Within GGA-PBEsol, CaSe$_3$Ti [Pm$\bar{3}$m, #221] is found to have a cell volume per atom of 24 Å^3/atom.
Within GAM, Co$_2$LaP [Cmmm, #65] (ferromagnetic) is found to have a net magnetic moment μ of 0.4 μB/atom.
BaCaHN [P6$_3$mc, #186] (uniaxial strain ε = +1.2% along [0001]) was studied in HSE06 hybrid DFT, where its cell volume per atom equals 19 Å^3/atom.
Within MACE-MPA-0 (machine-learned potential), As$_3$PbZn$_2$ [Cm, #8] is found to have a shear modulus (VRH average) of 15.94 GPa, an E$_{VRH}$ of 43.49 GPa, an isotropic Poisson ratio (VRH) of 0.364, a longitudinal acoustic velocity (polycrystalline average) of 3.510 km s⁻¹, a speed of sound (shear waves, polycrystal) of 1.622 km s⁻¹ and an elastic-constant Debye temperature T$_D$ of 184.3 K.
Within HSE06 hybrid DFT, NbHfPt2S8 [C2/m] (remark: doubtful: it includes the strain energy of another functional's geometry) is found to have a formation enthalpy of -0.9 eV atom⁻¹.
Within BEEF-vdW, alpha-cristobalite O$_2$Si is found to have a B$_0$ of 19 GPa. When it is measured, the bulk modulus is 11.5 GPa (single crystal, X-ray diffraction under pressure).
Ca2RhZnO6 [C2/m] was studied in r2SCAN meta-GGA, where its absorption edge at α = 10 μm⁻¹ equals 0.773 eV, its optical reflectivity at a wavelength of 589 nm equals 20.21 %, its refractive index at 589 nm equals 1.668, its extinction coefficient at 589 nm equals 1.115, its refractive index at 193 nm equals 1.353 and its extinction coefficient at 193 nm equals 0.726.
BaPdPt2O6 [Cmmm] was studied in r2SCAN meta-GGA, where its cell volume per atom equals 13 Å^3/atom.
AsLa$_2$Ni [Pnma, #62] was studied in r2SCAN meta-GGA, where its formation enthalpy equals -1.0 eV atom⁻¹.
Within SevenNet-l3i5 (machine-learned potential), Ba2TcSe4 [I4/mmm] (remark: doubtful: it relaxed to a cell whose proportions differ from the given one's by over 8%) is found to have a formation enthalpy of -1.2 eV atom⁻¹.
Within r2SCAN meta-GGA, BeCd$_3$Se$_4$ [R3m, #160] is found to have an elastic-constant Debye temperature T$_D$ of 196.1 K.
Within r2SCAN meta-GGA, MoTaTi$_2$ [P4/mmm, #123] is found to have a ρ of 9.277 g/cm3, a mean distance to the closest neighbouring atom of 2.745 Å, a lattice parameter a of 3.147 Å, a c-axis length of 6.733 Å and an average of the 8 shortest interatomic distances from the Mo site of 2.696 Å.
Within HSE06+D3, C$_6$H$_8$I$_4$Hg$_2$N$_2$ [P$\bar{1}$, #2] (external pressure of 2 GPa) is found to have a cell volume per atom of 16 Å^3/atom.
Within DFT-LDA, Ca2PdAu3In2 [P3m1] (at 1 GPa) is found to have a N(E) within ~0.2 eV of E$_F$ of 0.461 states/eV per atom.
Within HSE06 hybrid DFT, Cd$_8$S$_3$SeTe$_4$ [Pm, #6] (external pressure of 4 GPa) is found to have a cell volume per atom of 28 Å^3/atom.
Ag$_2$Br$_6$CsRb [P4/mmm, #123] (ordered P4/mmm structure with 67% unlike-atom pairs) was studied in r2SCAN meta-GGA, where its theoretical energy gap equals 0.0 eV.
Within MACE-MPA-0 (machine-learned potential), N$_4$Ti$_3$Y [P6$_3$/mmc, #194] is found to have a formation enthalpy of -1.7 eV atom⁻¹.
Within PET-OMAD-S (machine-learned potential), PdPt$_5$Ta$_4$ [P4/mmm, #123] (uniaxial strain ε = +1.5% along [100]) is found to have a cell volume per atom of 16 Å^3/atom.
CN [Pnnm, #58] was studied in HSE12s (remark: doubtful: the k-points may have missed a band edge, or a crossing of bands), where its electron effective mass equals 1.00 m_0.
Within rVV10, fcc Ar is found to have a theoretical energy gap of 8.3 eV. Measurements on Ar (Fm-3m) find a band gap of 14.16 eV (solid, 4.2 K, exciton absorption series limit).
Within r2SCAN meta-GGA, Ag$_4$Au$_3$Sr$_2$ [Fmmm, #69] (uniaxial strain ε = +0.75% along [001]) is found to have a lattice parameter a of 5.551 Å, a b of 9.688 Å, a c-axis length of 14.58 Å, a ρ of 10.14 g/cm3, a mean distance to the closest neighbouring atom of 2.883 Å and a shortest Sr nearest-neighbour distance of 3.272 Å.
Within TASK, C$_6$H$_{12}$N$_2$S$_4$ [P$\bar{1}$, #2] (external pressure of 4 GPa) (remark: doubtful) is found to have a m$_h$* (harmonic average over directions) of 1.433 m_0.
Mg$_3$STe$_2$ [Imm2, #44] was studied in EV93, where its theoretical lowest direct band-gap energy E$_{dir}$ equals 2.825 eV.
Within GGA-PBEsol, Ba$_2$FeRuSe$_6$ [Fm$\bar{3}$m, #225] is found to have a formation enthalpy of -0.8 eV atom⁻¹.
GaNi$_3$ [Fm$\bar{3}$m, #225] was studied in r2SCAN meta-GGA, where its cell volume per atom equals 11 Å^3/atom.
CTe$_2$ [Cmce, #64] (external pressure of 4 GPa) was studied in HSE06+D3(BJ), where its N(E) within ~0.2 eV of E$_F$ equals 0.156 states/eV per atom, its shear modulus (VRH average) equals 19.19 GPa and its E$_{VRH}$ equals 44.29 GPa.
Within GGA-PBEsol, GeMn$_2$Ni$_4$Si [P4/mmm, #123] is found to have a formation enthalpy of -0.3 eV atom⁻¹.
MnP-type PdSn was studied in rSCAN, where its N(E) within ~0.2 eV of E$_F$ equals 0.233 states/eV per atom.
Within GGA-PBEsol, O$_{15}$SrV$_{10}$ [Cmce, #64] (uniaxial strain ε = +2% along [010]) is found to have a net magnetic moment μ of 0.2 μB/atom.
Within DFT-LDA, CdHgS$_4$Sn$_2$ [I$\bar{4}$2m, #121] is found to have a theoretical energy gap of 0.3 eV.
Y2MnZrS6 [R3] (+1.6% biaxial strain in the (10-10) plane) was studied in HSE06 hybrid DFT, where its net magnetic moment μ equals 0.5 μB/atom.
Within SevenNet-0 (machine-learned potential), Hf$_5$NiPtTi [Pmm2, #25] is found to have a lowest ω$_{opt}$(Γ) (< 0 if imaginary) of -49.36 cm⁻¹.